Simulation summary

Mg$_2$Cd$_3$S$_3$Te$_2$ [R3m], uniaxial strain ∥ [11$\bar{2}$0]: -1.6%
functional: DFT-LDA
computed band gap E$_g$: 0.00 eV

BaB$_2$GeO$_6$ [R$\bar{3}$], uniaxial strain ∥ [0001]: -0.75%
functional: GGA-PBEsol
computed band gap E$_g$: 4.22 eV

Al$_2$PSb [P3m1]
functional: TM
computed band gap E$_g$: 0.49 eV

Cd2Zn3Se5 [Imm2]
functional: HSE
computed band gap E$_g$: 1.90 eV

SrAs$_2$O$_6$ [C2/m]
functional: HSE
computed band gap E$_g$: 4.09 eV

LaAgPt$_2$Zn$_2$ [Cccm], lattice fixed to that of LaAgPt$_2$Al$_2$
functional: GGA-PBEsol
computed band gap E$_g$: 0.00 eV

InAl6P7 [R3m]
functional: HSE03
computed band gap E$_g$: 1.52 eV

Ga2AlAsBi2 [P3m1]
functional: HSE
computed band gap E$_g$: 0.00 eV

NbAu2 [P6/mmm], at 8 GPa
functional: DFT-LDA
computed band gap E$_g$: 0.00 eV

Co$_3$Si [Pm$\bar{3}$m], biaxial ε$_∥$ = +0.75%, (111) plane
functional: PBEsol+DMFT
computed band gap E$_g$: 0.00 eV
experiment: unstrained Co3Si (phase not stated): band gap = 0 eV (metallic, no gap)

Ti$_3$Si$_2$ [P4/mbm]
functional: HSE
computed band gap E$_g$: 0.00 eV

LiCu$_2$PSe$_4$ [I$\bar{4}$2m]
functional: r²SCAN+D4+SOC
computed band gap E$_g$: 1.08 eV

ZnAl$_2$Se$_4$ [P$\bar{4}$2m]
functional: evGW0@PBEsol
computed band gap E$_g$: 3.46 eV
experiment: ZnAl2Se4 (I-4): band gap = 3.5 eV (single crystal, 298 K)

Ca$_2$Ga$_3$ [Immm], lattice fixed to that of Ca$_2$Al$_3$
functional: HSE
computed band gap E$_g$: 0.00 eV

Ti4N [Cmmm]
functional: r²SCAN
computed band gap E$_g$: 0.00 eV

chalcopyrite CuInS$_2$ [I$\bar{4}$2d]
functional: PBEsol0
computed band gap E$_g$: 1.78 eV
experiment: band gap = 1.5 eV (tetragonal, direct)

Sc$_2$CF$_2$ [R$\bar{3}$m], biaxial ε$_∥$ = +2.25%, (0001) plane
functional: HSE06+D3
computed band gap E$_g$: 2.06 eV

chalcopyrite-type ZnSnSb$_2$, uniaxial strain ∥ [110]: -1%
functional: HSE
computed band gap E$_g$: 0.46 eV
experiment: unstrained ZnSnSb2 (chalcopyrite, I-42d): band gap = 0.4 eV

TiCr2Mn [F-43m]
functional: PBEsol+SOC
computed band gap E$_g$: 0.00 eV

InN [F$\bar{4}$3m], biaxial ε$_∥$ = +2.4%, (001) plane
functional: SCAN
computed band gap E$_g$: 0.00 eV
experiment: unstrained InN (zincblende, F-43m): band gap = 0.61 eV (direct)

Tl$_2$BaSn$_2$Te$_4$ [C2/m], uniaxial strain ∥ [010]: +1.5%
functional: HSE
computed band gap E$_g$: 0.81 eV

Hf$_2$MoPt [P4/mmm]
functional: HSE
computed band gap E$_g$: 0.00 eV

Al$_5$PBi$_2$Sb$_2$ [Imm2]
functional: HSE
computed band gap E$_g$: 1.09 eV

Ga$_2$AlN$_3$ [P3m1], at p = 10 GPa
functional: HSE
computed band gap E$_g$: 3.98 eV
experiment: Ga2AlN3 (alloy, P63mc): band gap = 4.09 eV (film, photoluminescence peak)

PbZn2SeTe2 [Cm]
functional: HISS
computed band gap E$_g$: 1.64 eV

Hf$_3$TiSn$_2$ [Fmm2], lattice fixed to that of Hf$_3$TiGe$_2$
functional: GGA-PBEsol
computed band gap E$_g$: 0.00 eV

1T-NbTe$_2$, uniaxial strain ∥ [1$\bar{1}$00]: -1.5%
functional: HSE06+D3(BJ)
computed band gap E$_g$: 0.00 eV
experiment: unstrained NbTe2 (C2/m): band gap = 0 eV (a metal, no gap)

MgPb$_3$Se$_3$Te [R3m]
functional: mBEEF
computed band gap E$_g$: 1.23 eV

Hf$_2$TiSiO$_8$ [I$\bar{4}$m2]
functional: DD-r²SCANH
computed band gap E$_g$: 6.54 eV

Hg$_3$PbS$_4$ [P$\bar{4}$3m]
functional: r²SCAN
computed band gap E$_g$: 0.76 eV

SnPb$_5$C$_2$ [I$\bar{4}$]
functional: HSE12s
computed band gap E$_g$: 0.00 eV

MgZnSe$_2$ [Pmn2$_1$]
functional: HSE
computed band gap E$_g$: 2.89 eV